DFT results

Ti3N3Br2Cl in Pmm2 by r2SCAN+D3 -> mean atomic volume 17.6 Å³/atom
rhombohedral perovskite CsGeCl₃ by r²SCAN -> mean atomic volume 32.4 Å³/atom
double perovskite Sr₂AlTaO₆ in Fm3̄m, cubic by r²SCAN -> mean atomic volume 11.8 Å³/atom
GdLuMn₂I in P6₃mc, hexagonal by r2SCAN+rVV10 -> mean atomic volume 23.9 Å³/atom
Nd₂PdGe₆ in Amm2, orthorhombic by r²SCAN -> mean atomic volume 21.1 Å³/atom
Ba₃RhSe₅ in P6₃/mcm, hexagonal by r²SCAN -> mean atomic volume 28.2 Å³/atom
Mn₂CrO₆ in C2/m, monoclinic by r²SCAN -> mean atomic volume 9.7 Å³/atom
W₂CoOs₄Ir in Amm2, orthorhombic by r²SCAN -> mean atomic volume 14.0 Å³/atom
LiAu₃Sn₄ in P6₃mc, hexagonal by GGA-PBE -> mean atomic volume 23.8 Å³/atom [lab value: volume 22.36 Å³/atom (diffraction)]
LuPdPb in P6₃mc, hexagonal by r²SCAN -> mean atomic volume 23.6 Å³/atom
ThP₂ in Pnma, orthorhombic by r²SCAN -> mean atomic volume 21.1 Å³/atom
Li₂CaCO₄ in I4̄2m, tetragonal by r²SCAN -> mean atomic volume 8.9 Å³/atom
EuNi₄B in P6/mmm, hexagonal by GGA-PBE -> mean atomic volume 12.9 Å³/atom
Si₇P₃H₁₃ in R3, rhombohedral by r²SCAN -> mean atomic volume 23.2 Å³/atom
KPbNbTcO₆ in P4mm, tetragonal by r²SCAN -> mean atomic volume 12.7 Å³/atom
NbSiSe in P4/nmm, tetragonal by r2SCAN+rVV10 -> mean atomic volume 18.4 Å³/atom